{"compound": "tetragonal Mn4Al3Si", "space_group": "P4/mmm, #123", "system": "under biaxial strain of +2.25% in the (001) plane", "method": "LDA", "density of states within about 0.2 eV of the Fermi level [states/eV per atom]": 0.967, "spin polarisation near the Fermi level [%]": -65.85, "largest spin moment on one atom [μB]": 1.801}
{"compound": "LuIn2Al", "space_group": "P4/mmm", "method": "vdW-DF2", "energy of formation [eV per atom]": -0.16}
{"compound": "tetragonal VGaFe2", "space_group": "P4/mmm, #123", "method": "HSE06", "density of states within about 0.2 eV of the Fermi level [states/eV per atom]": 0.038, "shear modulus (Hill average) [GPa]": 169.4, "Young's modulus (Hill average) [GPa]": 412.7, "elastic constant C11 [GPa]": 456.3, "elastic constant C12 [GPa]": 125.2, "elastic constant C13 [GPa]": 144.0}
{"compound": "hexagonal Hf2Zr2Al3", "space_group": "P6/mmm, #191", "method": "PBEsol", "density of states within about 0.2 eV of the Fermi level [states/eV per atom]": 0.532, "shear modulus (Hill average) [GPa]": 83.75, "Young's modulus (Hill average) [GPa]": 202.6, "elastic constant C11 [GPa]": 236.6, "elastic constant C12 [GPa]": 47.73, "elastic constant C13 [GPa]": 63.20}
{"compound": "Sn3GeSi6", "space_group": "R3m", "method": "r2SCAN", "remark": "without LO-TO splitting", "top optical phonon [cm⁻¹]": 465}
{"compound": "monoclinic AlGa5N3P3", "space_group": "Cm, #8", "method": "rVV10", "calculated band gap [eV]": 0.00}
{"compound": "orthorhombic BeHgZnS3", "space_group": "Imm2, #44", "method": "HSE06", "volume [Å³ per atom]": 19.6}
{"compound": "monoclinic Li4TiSnO6", "space_group": "C2/m, #12", "method": "r²SCAN+D3(BJ)-ATM", "hole mass (harmonic mean over directions) [m_e]": 1.390, "highest zone-centre vibration of the computed cell [cm⁻¹]": 699.7}
{"compound": "B33 HfPt", "method": "r2SCAN", "energy of formation [eV per atom]": -1.22, "experimental value": "formation enthalpy = -226 kJ/mol, or -1.171 eV/atom (experimental value quoted from Gachon et al.)"}
{"compound": "Ga3Al2NSb4", "space_group": "R3m", "method": "PBEsol", "volume [Å³ per atom]": 25.4}
{"compound": "L12 MnNi3", "space_group": "Pm-3m, #221", "system": "uniaxially strained by -1% along [001]", "method": "PET-OMat-S (machine-learned potential)", "volume [Å³ per atom]": 11.2, "experimental value": "unstrained MnNi3 (Pm-3m): volume = 11.60 Å³/atom (diffraction)"}
{"compound": "Sn3Si7", "space_group": "I-4m2", "system": "at 0.5 GPa", "method": "HISS", "remark": "doubtful", "calculated smallest direct gap [eV]": 0.254}
{"compound": "tetragonal Sr4PBiO", "space_group": "I4mm, #107", "method": "HSE06", "mean electron mass [electron masses]": 0.26}
{"compound": "CoPtGe2Si2", "space_group": "R-3m", "method": "r2SCAN", "volume [Å³ per atom]": 15.2}
{"compound": "tetragonal Zn2SnSiN4", "space_group": "I-4, #82", "system": "under biaxial strain of +2% in the (001) plane", "method": "PBEsol", "static permittivity": 11.7}
{"compound": "rhombohedral BeCd3TeS3", "space_group": "R3m, #160", "method": "HSE06", "lowest optical phonon at the zone centre (negative if imaginary) [cm⁻¹]": 48.05}
{"compound": "bismuthinite (Bi2S3)", "system": "under biaxial strain of +1.5% in the (100) plane", "method": "evGW0@r²SCAN", "calculated smallest direct gap [eV]": 1.986, "experimental value": "Bi2S3 (Pnma): smallest direct gap = 1.7 eV (electrodeposited film)"}
{"compound": "triclinic NaGaGeSeS3", "space_group": "P1, #1", "method": "r2SCAN", "volume [Å³ per atom]": 25.1}
{"compound": "hexagonal Ti6PtAs2", "space_group": "P-62m, #189", "method": "r2SCAN", "density [g/cm³]": 7.159, "mean distance to the nearest neighbour [Å]": 2.612, "lattice constant a [Å]": 7.033, "lattice constant c [Å]": 3.423, "mean distance from the Pt site to its 6 nearest neighbours [Å]": 2.523}
{"compound": "triclinic BaPtS6", "space_group": "P-1, #2", "method": "evGW@r²SCAN", "calculated band gap [eV]": 3.20}
{"compound": "rhombohedral BeZn4S4Se", "space_group": "R3m, #160", "method": "PBEsol", "hole mass (harmonic mean over directions) [m_e]": 0.405, "shear modulus (Hill average) [GPa]": 35.13, "Young's modulus (Hill average) [GPa]": 91.61, "elastic constant C11 [GPa]": 124.0, "elastic constant C12 [GPa]": 56.52}
{"compound": "rhombohedral VPdS2", "space_group": "R-3m, #166", "method": "PBEsol", "energy of formation [eV per atom]": -0.79}
{"compound": "Ru5Rh3", "space_group": "Amm2", "method": "PBEsol", "elastic Debye temperature [K]": 513.0}
{"compound": "monoclinic MgBe2ZnSeS3", "space_group": "Cm, #8", "method": "r2SCAN", "energy of formation [eV per atom]": -1.15}
{"compound": "tetragonal K3VO4", "space_group": "I-42m, #121", "method": "HSE06", "calculated band gap [eV]": 5.19}
{"compound": "rhombohedral AgCuBr6", "space_group": "R-3, #148", "method": "HSE06", "remark": "without LO-TO splitting", "top optical phonon [cm⁻¹]": 196}
{"compound": "cubic AgTaO3", "method": "PBEsol", "static permittivity": 625.5, "experimental value": "AgTaO3 (R3c): static permittivity = 150 (powder, dielectric measurement at 1 MHz)"}
{"compound": "Ga4P2AsSb", "space_group": "I-42m", "method": "rVV10", "remark": "doubtful: it includes the strain energy of another functional's geometry", "energy of formation [eV per atom]": -0.27}
{"compound": "monoclinic HfTi4S10", "space_group": "C2/m, #12", "method": "HSE06", "calculated smallest direct gap [eV]": 0.952}
{"compound": "tetragonal AgCd2InO4", "space_group": "I-42m, #121", "method": "LDA", "energy of formation [eV per atom]": -1.23}
{"compound": "monoclinic Zn4SeS2Te", "space_group": "Cm, #8", "method": "HSE06", "energy of formation [eV per atom]": -0.80}
{"compound": "trigonal GaAl2P2Sb", "space_group": "P3m1, #156", "method": "PET-MAD-S 1.6 (machine-learned potential)", "volume [Å³ per atom]": 23.1}